Computed values

According to LDA (VWN), tetragonal TaCuGe₂ (P4/nmm) has a mean density of states in a window of roughly ±0.2 eV centred on E_F of 0.267 states/eV per atom.
According to r2SCAN+SOC, fct CoPt has a mean density of states in a window of roughly ±0.2 eV centred on E_F of 0.788 states/eV per atom, a highest spin magnetic moment among all atomic sites of 2.140 μ_B and a magnitude of the largest atomic orbital magnetic moment of 0.071 μ_B. When it is measured, the ordered moment is 1.7 μB (for Co, on a powder).
At the HISS level, cubic ZrV₄W (F4̄3m) (at 9 GPa) shows a mean density of states in a window of roughly ±0.2 eV centred on E_F of 0.914 states/eV per atom.
At the HSE06 level, tetragonal ScPdCuGe₂ (I4̄m2) ((001)-plane biaxial strain: -1.2%) shows a mean density of states in a window of roughly ±0.2 eV centred on E_F of 0.283 states/eV per atom, a strain energy of 1.619 meV per atom and a mean biaxial stress (tension positive) of -1.649 GPa.
At the rev-vdW-DF2 level, YTi2N3 (I4/mmm) shows a mean density of states in a window of roughly ±0.2 eV centred on E_F of 0.423 states/eV per atom.
At the PBEsol level, monoclinic LaAg₃Si (Cm) (same cell size and shape as LaAg₃Ga) shows a mean density of states in a window of roughly ±0.2 eV centred on E_F of 0.437 states/eV per atom, an unscreened plasma energy averaged over polarisation directions of 3.461 eV and a mean ρ_0 × λ over crystal directions of 22.12 10⁻¹⁶ Ω m².
According to HISS, trigonal TiZnB (P3̄m1) has a mean density of states in a window of roughly ±0.2 eV centred on E_F of 0.241 states/eV per atom.
At the PBEsol level, Pt2AuHg3 (P4/mmm) (at 3 GPa) shows a mean density of states in a window of roughly ±0.2 eV centred on E_F of 0.312 states/eV per atom.
At the vdW-DF3-opt1 level, rhombohedral Hf₂CAl (R3m) shows a mean density of states in a window of roughly ±0.2 eV centred on E_F of 0.300 states/eV per atom and a Fermi velocity averaged over the Fermi surface of 5.210 10⁵ m/s.
At the r2SCAN level, tetragonal MgFe₂SiP (I4mm) (same cell size and shape as CdFe₂SiP) shows a mean density of states in a window of roughly ±0.2 eV centred on E_F of 0.695 states/eV per atom.
According to LDA (VWN), monoclinic ZrTiTe₄ (C2/m) (at 3 GPa) has a mean density of states in a window of roughly ±0.2 eV centred on E_F of 0.403 states/eV per atom.
According to optB88-vdW, orthorhombic HfTaNi₄Si₄ (Cmmm) has a mean density of states in a window of roughly ±0.2 eV centred on E_F of 0.551 states/eV per atom.
At the LDA level, trigonal Rh₃Ag₂Sb (P3̄m1) ((0001)-plane biaxial strain: +2.4%) shows a mean density of states in a window of roughly ±0.2 eV centred on E_F of 0.969 states/eV per atom.
According to r2SCAN, orthorhombic TiMoP (Pmmn) has a mean density of states in a window of roughly ±0.2 eV centred on E_F of 0.622 states/eV per atom.
At the r2SCAN+rVV10 level, tetragonal Sb₂Se (P4/nmm) shows a mean density of states in a window of roughly ±0.2 eV centred on E_F of 0.379 states/eV per atom.
According to vdW-DF2, orthorhombic NbRuAl (Cmcm) (same cell size and shape as ZrRuAl) has a mean density of states in a window of roughly ±0.2 eV centred on E_F of 0.624 states/eV per atom.
At the AM05 level, hexagonal MoPd₅ (P6̄2m) shows a mean density of states in a window of roughly ±0.2 eV centred on E_F of 0.992 states/eV per atom.
According to PBEsol+SOC, PtFe3 (R-3m) has a mean density of states in a window of roughly ±0.2 eV centred on E_F of 0.950 states/eV per atom, a highest spin magnetic moment among all atomic sites of 2.756 μ_B and a magnitude of the largest atomic orbital magnetic moment of 0.082 μ_B. Measurements on PtFe3 (Cu3Au type, Pm-3m) find an ordered moment of 2.7 μB (for Fe, 4.2 K, atomically ordered).
According to LDA, tetragonal Pt₂AgCu₅ (I4/mmm) has a mean density of states in a window of roughly ±0.2 eV centred on E_F of 0.375 states/eV per atom.
At the r2SCAN level, rhombohedral BaPdZnIn (R3m) shows a mean density of states in a window of roughly ±0.2 eV centred on E_F of 0.487 states/eV per atom and a Fermi velocity averaged over the Fermi surface of 5.107 10⁵ m/s.
At the r2SCAN+rVV10 level, Zn2In (Pmmn) shows a mean density of states in a window of roughly ±0.2 eV centred on E_F of 0.324 states/eV per atom.
According to r2SCAN-L, tetragonal Y₃PdAg₂ (P4/mmm) has a mean density of states in a window of roughly ±0.2 eV centred on E_F of 0.725 states/eV per atom.
According to MS0, cubic MgY₂Zn (Fm3̄m) has a mean density of states in a window of roughly ±0.2 eV centred on E_F of 0.995 states/eV per atom and a Fermi velocity averaged over the Fermi surface of 2.898 10⁵ m/s.
According to r2SCAN+SOC, Hf2TaNbC4 (P2/m) (on the lattice of Ti2TaNbC4) has a mean density of states in a window of roughly ±0.2 eV centred on E_F of 0.258 states/eV per atom.
At the PBEsol level, rhombohedral MgCd₂SnO₄ (R3m) shows a mean density of states in a window of roughly ±0.2 eV centred on E_F of 0.117 states/eV per atom.
At the MS2 level, trigonal BaPtBiO₆ (P312) (+1% axial strain in the [112̄0] direction) shows a mean density of states in a window of roughly ±0.2 eV centred on E_F of 0.876 states/eV per atom.
At the LDA level, HfZrRu2P2 (P-4m2) shows a mean density of states in a window of roughly ±0.2 eV centred on E_F of 1.188 states/eV per atom.
At the r2SCAN level, cubic TaAlW₂ (Fm3̄m) shows a mean density of states in a window of roughly ±0.2 eV centred on E_F of 0.916 states/eV per atom and a Fermi velocity averaged over the Fermi surface of 4.327 10⁵ m/s.
At the PBEsol level, tetragonal SrPt₃P (P4mm) shows a mean density of states in a window of roughly ±0.2 eV centred on E_F of 0.560 states/eV per atom, a Hill-averaged shear modulus G_H of 56.51 GPa, an E_VRH of 150.7 GPa, a stiffness matrix element C11 of 197.8 GPa, a stiffness matrix element C12 of 100.2 GPa and a stiffness matrix element C13 of 133.0 GPa.
According to SCAN, ZrAl2 (P6/mmm) (-1.5% uniaxial strain along [1-100]) has a mean density of states in a window of roughly ±0.2 eV centred on E_F of 0.358 states/eV per atom, a Fermi velocity averaged over the Fermi surface of 6.737 10⁵ m/s, a strain energy of 2.455 meV per atom and a stress along the uniaxial loading direction (positive for tension) of -2.852 GPa.
At the r2SCAN level, tetragonal CrAl₃ (I4/mmm) (remark: not the ground state) shows a mean density of states in a window of roughly ±0.2 eV centred on E_F of 0.424 states/eV per atom, a Fermi velocity averaged over the Fermi surface of 4.877 10⁵ m/s, an electron spin polarization in an energy window around E_F of -22.13 % and a highest spin magnetic moment among all atomic sites of 2.460 μ_B.
According to OFR2, Ti3MoIr2 (Cmmm) (-0.5% biaxial strain in the (001) plane) has a mean density of states in a window of roughly ±0.2 eV centred on E_F of 0.427 states/eV per atom, a strain energy of 0.879 meV per atom and a mean biaxial stress (tension positive) of -1.605 GPa.